DFT results

Zr2TiAu (P4/mmm), on the lattice of Zr2TiCu by HSE -> density of electronic states g(E) within roughly 0.2 eV on either side of the Fermi level 0.632 states/eV per atom
CsLiNiF6 (P312) by GGA-PBEsol -> C33 52.94 GPa, C44 12.08 GPa, Poisson's ratio from the Hill-averaged bulk and shear moduli 0.305, longitudinal wave velocity of the polycrystalline aggregate 3.468 km/s, polycrystalline shear wave velocity 1.835 km/s, Debye temperature from elastic constants 241.3 K
Mg4 O1 Te7 (R3, no. 146) by rMS-RPBEl -> atomic volume 27.6 Å³ per atom
trigonal elemental selenium (P3₁21, no. 152), -1.5% biaxial strain in the (10-10) plane by vdW-DF2 -> calculated minimum vertical band gap 1.002 eV; vs lab value: unstrained Se (P3221): smallest direct gap = 1.95 eV (at an unstated temperature)